DFT results

## Sc4Sr3O9 [No. 146]
HSE results
calculated band gap: 5.1 eV

## Ag3KTe2 [No. 12]
r²SCAN+rVV10 results
calculated band gap: 0.5 eV

## GaGeO3 [No. 162]
HSE results
calculated band gap: 3.9 eV

## CdIn4P4Se [R3m]
HSE results
calculated band gap: 1.2 eV

## Th2S3-type Ti2O3 [Pnma]
evGW0 results
calculated band gap: 0.6 eV
lab value: Ti2O3 (corundum, R-3c): band gap = 0.2 eV (optical conductivity)

## Na2O2 [No. 189]
r²SCAN0 results
calculated band gap: 5.2 eV

## AgBSe2 [No. 122]
HSE results
calculated band gap: 2.6 eV

## LaTeCl [No. 129]
HSE06+D3 results
calculated band gap: 1.0 eV

## ScZnIn [P63mc]
r²SCAN results
calculated band gap: 0.0 eV

## ZrTe4 [No. 11]
HSE results
calculated band gap: 0.6 eV

## NpCuTe2 [No. 14]
HSE results
calculated band gap: 0.9 eV

## brizziite (NaSbO3)
HSE results
calculated band gap: 4.7 eV
lab value: band gap = 3.6 eV (ilmenite)

## ZnK2Si2O6 [No. 20]
HSE results
calculated band gap: 5.9 eV

## natrotantite (Ta4Na2O11)
r²SCAN results
calculated band gap: 4.0 eV
lab value: band gap = 4.1 eV (powder, UV-vis diffuse reflectance)

## Ca3Ga3NbSi2O14 [P321]
G0W0 with spin-orbit coupling results
calculated band gap: 6.3 eV

## BaAg2SnS4 [I222]
HSE results
calculated band gap: 1.3 eV
lab value: band gap = 1.88 eV (orthorhombic, single crystal)

## ZrCuKSe3 [No. 63]
an optimally tuned hybrid with spin-orbit coupling results
calculated band gap: 1.2 eV
lab value: band gap = 0.9 eV (powder, diffuse reflectance)

## Al2Ba3As4 [No. 62]
HSEsol results
calculated band gap: 1.7 eV

## Ag2GeSe2S [No. 36]
HSE06+D3 results
calculated band gap: 1.2 eV

## Lu3B5O12 [No. 53]
HSE results
calculated band gap: 7.2 eV

## MgCu2SiTeSe3 [No. 8]
an optimally tuned hybrid with spin-orbit coupling results
calculated band gap: 2.0 eV

## Er2CTe [No. 194]
r²SCAN+rVV10 results
remark: 4f levels left out
calculated band gap: 0.0 eV

## HgAuS [C2/m]
evGW0 results
calculated band gap: 1.7 eV

## Cu3PSe2S2 [No. 31]
r²SCAN results
calculated band gap: 0.8 eV

## V2Ni2O7 [No. 14]
HSE results
calculated band gap: 3.7 eV

## GaSiTe [No. 166]
HSE results
calculated band gap: 1.4 eV

## CdCu2SiTe2S2 [No. 42]
DD-r²SCANH with spin-orbit coupling results
calculated band gap: 1.2 eV

## Th5SiS4 [No. 71]
r²SCAN results
calculated band gap: 0.0 eV

## SnCu2SeS2 [No. 9]
HSEsol results
calculated band gap: 0.7 eV

## Li2ZnS2 [P3m1]
r²SCAN+rVV10 results
calculated band gap: 2.7 eV

## K3SbSe4 [No. 161]
DD-r²SCANH with spin-orbit coupling results
calculated band gap: 3.1 eV

## ZrLaSbO6 [No. 33]
r²SCANh results
calculated band gap: 5.1 eV